Formula & Space group & Case & experiment & Theory & Remark & Result \\
\hline
STe$_2$Zn$_3$ & Cm, monoclinic & - & - & HSE06@PBE & - & theoretical band gap 1.37 eV \\
schreibersite (triiron phosphide) & - & S substitutional on P, 25% S-doped & - & DFT-PBE & - & density of states N(E) averaged over approximately E$_F$ ± 0.4 eV 0.913 states/eV per atom; spin polarization near the Fermi level -33.61 %; net spin magnetic moment per cell 22.98 Bohr magnetons; maximum local spin moment 2.271 Bohr magnetons \\
AlInN$_2$ & P3m1, trigonal & neutral missing In atom (site 1 of 3), supercell size: 36 atoms, reference: pure elements & - & DFT (LDA) & doubtful: it includes the strain energy of another functional's geometry & defect formation energy 6.79 eV \\
2H-PbI2 & P-3m1 & sheet, 2 layers & - & PBE+D3(BJ) & - & conduction band minimum below the vacuum level 3.81 eV \\
Fe$_3$Mn(11-20) surface & P-6m2, hexagonal & t$_{film}$ = 4.9 Å & - & DFT (LDA) & doubtful & theoretical band gap 0.00 eV \\
rutile iridium dioxide(001) surface & - & t$_{film}$ = 7.9 Å & - & DFT-PBEsol & - & workfunction 4.99 eV \\
MoRu & P-6m2, hexagonal & neutral Ru-on-Mo antisite, in-plane strain: +1.6% biaxial, plane: (0001), cell size: 36 atoms, μ_Mo at the Mo-rich limit & - & DFT-PBEsol & - & defect formation energy -0.58 eV \\
Cu$_3$Ni$_2$(10-11) surface & R-3m, rhombohedral & t$_{film}$ = 6.4 Å & - & DFT-PBEsol & - & average distance from each atom to its closest neighbor 2.409 angstrom; vertical distance between the film's topmost and bottommost nuclei 5.554 angstrom; minimum atomic pair distance r$_{min}$ 2.360 angstrom \\
MgN$_2$Ti & Pnma, orthorhombic & - & - & DFT-PBE & - & theoretical widest band gap in the vicinity of the Fermi level 0.636 eV; theoretical occupied-unoccupied gap 0.636 eV \\
rutile zinc difluoride & - & Ag substitutional on Zn, 25% Ag-doped, under +1.6% (001) epitaxial strain & undoped ZnF2 (P42/mnm): band gap = 7.0 eV & DFT (LDA) & - & theoretical widest band gap in the vicinity of the Fermi level 1.866 eV; theoretical occupied-unoccupied gap 0.000 eV \\
tungsten dinitride(11-20) surface & P6$_3$/mmc, hexagonal & t$_{film}$ = 5.9 Å & - & DFT-PBE & - & average distance from each atom to its closest neighbor 1.577 angstrom; vertical distance between the film's topmost and bottommost nuclei 4.369 angstrom; minimum atomic pair distance r$_{min}$ 1.324 angstrom \\
CSi$_5$ & P3m1, trigonal & Co substitutional on Si (site 2 of 5), 1 out of 20 & - & DFT-PBE & - & density of states N(E) averaged over approximately E$_F$ ± 0.4 eV 0.233 states/eV per atom \\
I-copper tungsten sulfide & - & - & - & SCAN & doubtful: it includes the strain energy of another functional's geometry & ΔH$_f$ -0.54 eV atom⁻¹ \\
alpha-titanium(0001) surface & P6$_3$/mmc, hexagonal & t$_{film}$ = 18.6 Å & - & DFT (LDA) & - & density of states N(E) averaged over approximately E$_F$ ± 0.2 eV 1.423 states/eV per atom \\
MgSe$_2$Zn & P3m1, trigonal & neutral missing Zn atom, supercell size: 36 atoms, reference: pure elements & - & PET-OMat-S+D3(BJ) (machine-learned potential) & - & defect formation energy 3.36 eV \\
CdI2-type platinum diselenide & - & S substitutional on Se, 1 out of 18 & - & PBE+D3(BJ) & - & substitutional energy -0.07 eV \\
ISbTe$_2$ & Pmma, orthorhombic & neutral missing Sb atom, cell size N$_{atoms}$ = 32 & - & DFT-PBEsol & - & density of states N(E) averaged over approximately E$_F$ ± 0.4 eV 0.402 states/eV per atom \\
zirconium titanate(010) surface & Pc, monoclinic & t$_{film}$ = 14.9 Å & - & DFT-PBE & - & E$_{vac}$ − E$_{VBM}$ 7.20 eV \\
bcc tungsten(110) surface & - & t$_{film}$ = 11.3 Å & - & DFT-PBE & - & average distance from each atom to its closest neighbor 2.702 angstrom; vertical distance between the film's topmost and bottommost nuclei 8.842 angstrom; minimum atomic pair distance r$_{min}$ 2.688 angstrom \\
CaNi2As2 & I4/mmm & (100) surface, 4.1 Å film & bulk CaNi2As2 (I4/mmm): band gap = 0 eV (a metal, no gap) & DFT (LDA) & - & theoretical band gap 0.00 eV \\
InGaAlP3 & P3m1 & neutral In vacancy, 24-atom cell, from the pure elements & - & DFT-PBE & doubtful: it includes the strain energy of another functional's geometry & defect formation energy 3.21 eV \\
aluminum(001) surface & Fm-3m, cubic & t$_{film}$ = 10.1 Å & work function = 4.41 eV (fcc, (001) face) & DFT-PBE & - & workfunction 4.32 eV \\
AsFMo & R3m, rhombohedral & freestanding sheet, 1 layer thick & - & DFT-r2SCAN & doubtful & E$_{vac}$ − E$_{VBM}$ 5.97 eV \\
In5GaAs6 & Cm & (010) surface, 19.4 Å film & - & DFT-PBE & - & E$_{vac}$ − E$_{VBM}$ 4.78 eV \\